Computed values

With SevenNet-l3i5 (machine-learned potential), we obtain for Pd₂Fe₃ in #123 a volume per atom of 13 A^3/atom.

Calculations on ZnS in #186 with PET-OMAD-S (machine-learned potential) yield a volume per atom of 19 A^3/atom. In experiments on ZnS (P63mc), the volume is 19.78 Å³/atom (16-layer polytype, diffraction).

Calculations on W₂O₃S₃ in #65 with PET-OMAD-S (machine-learned potential) yield a volume per atom of 19 A^3/atom.

Calculations on GeSiN₂O in #8 with SCAN yield a volume per atom of 13 A^3/atom.

With SevenNet-l3i5+D3(BJ) (machine-learned potential), we obtain for Bi₂STe₂ in #160 (4.5 GPa) a volume per atom of 28 A^3/atom. When Bi2STe2 (R-3m) at ambient pressure is measured, the volume is 32.29 Å³/atom (diffraction).

Calculations on Pb2ZrSnO6 in Pmm2 (+2.4% biaxial strain in the (010) plane) with DFT-PBEsol yield a volume per atom of 15 A^3/atom.

With PET-OMAD-S+D3(BJ) (machine-learned potential), we obtain for GaIn₅Te₂Se₄ in #156 a volume per atom of 28 A^3/atom.

Calculations on TiO₂ in #137 with DFT-PBE yield a volume per atom of 10 A^3/atom. When TiO2 (P42/mnm) is measured, the volume is 10.41 Å³/atom (diffraction).